Simulation summary

Q: What does DFT (PBEsol) give for In substituting for Ba (In(Ba)) in BaSnO₂ (space group P4mm) (25% In)?
A: The unit-cell parameter a is 4.051 Å, the c-axis lattice parameter is 4.529 Å, the average distance from the impurity site to the 4 nearest atoms is 2.248 Å and the relative variation of the volume per atom is 2.759 %.

Q: What does DFT (PBE) give for Heusler MnNi₂Sn (space group Fm3̄m)?
A: The D(E) averaged from about 0.2 eV below to about 0.2 eV above EF is 0.656 states/eV per atom, the mean Fermi velocity ⟨vF⟩ is 4.433 10⁵ m/s, the spin polarization near EF is -28.61 % and the maximum spin magnetic moment on a single atom is 3.467 μ_B.

Q: What does DFT (PBE) give for Li₂CaSi (space group P4/mmm) (remark: doubtful)?
A: The D(E) averaged from about 0.2 eV below to about 0.2 eV above EF is 0.693 states/eV per atom.

Task: estimate the MACE-MPA-0 (machine-learned potential) result for MgCd₂ZnS₃O (space group Pm).
Answer: transverse acoustic velocity vT in polycrystalline form 2.042 km/s and ΘD (elastic) 243.7 K

Task: estimate the r2SCAN meta-GGA result for the (110) surface of Fe₃Ni₂ (space group I4/mmm) (3.5 Å film).
Answer: D(E) averaged from about 0.2 eV below to about 0.2 eV above EF 0.943 states/eV per atom, spin polarization near EF -63.98 % and maximum spin magnetic moment on a single atom 3.142 μ_B

Task: estimate the DFT (PBEsol) result for the (110) surface of B2 IrAl (space group Pm3̄m) (16.9 Å film).
Answer: work function φ 5.09 eV

Task: estimate the DFT (PBEsol) result for the (112̄0) surface of delafossite PtCoO₂ (8.4 Å film).
Answer: work function φ 4.64 eV

Q: What does DFT (PBE) give for the (100) surface of TiMo (space group Cmmm) (11.1 Å film)?
A: The work function φ is 3.67 eV.

Task: estimate the DFT-LDA result for face-centered cubic Li.
Answer: average volume per atom 18.7 Å3/atom
In experiments on it, the volume is 21.35 Å³/atom (diffraction).

Q: What does PET-OMAD-S (machine-learned potential) give for a neutral Au-on-Zn antisite in AuZn (space group P63/mmc) (32-atom cell, Au-rich)?
A: The E_f is 0.46 eV.

Q: What does r2SCAN meta-GGA give for a neutral O vacancy (V(O)) (site 1 of 2) in YSi₂TaO₈ (space group I4̄m2) (36-atom cell, from the pure elements)?
A: The E_f is 5.69 eV.

Task: estimate the HSE06@PBE result for the (110) surface of Ba₃ZnP₂S (space group P4/mmm) (16.5 Å film).
Answer: CBM depth below vacuum 2.77 eV

Task: estimate the DFT (PBE) result for RbNiCl₃ (space group P6₃/mmc).
Answer: magnetic moment 0.40 μB per atom

Q: What does DFT-LDA give for Ta substituting for W (Ta(W)) in NbWSSe₃ (space group P3m1) (1 in 4) (remark: doubtful)?
A: The D(E) averaged from about 0.4 eV below to about 0.4 eV above EF is 0.497 states/eV per atom.

Task: estimate the r2SCAN meta-GGA result for the (112̄0) surface of Ga₃P₂As (space group P3m1) (5.8 Å film).
Answer: valence band maximum below the vacuum level 5.46 eV

Task: estimate the DFT (PBEsol) result for MgZnSSe (space group P3m1).
Answer: E_form -0.97 eV/atom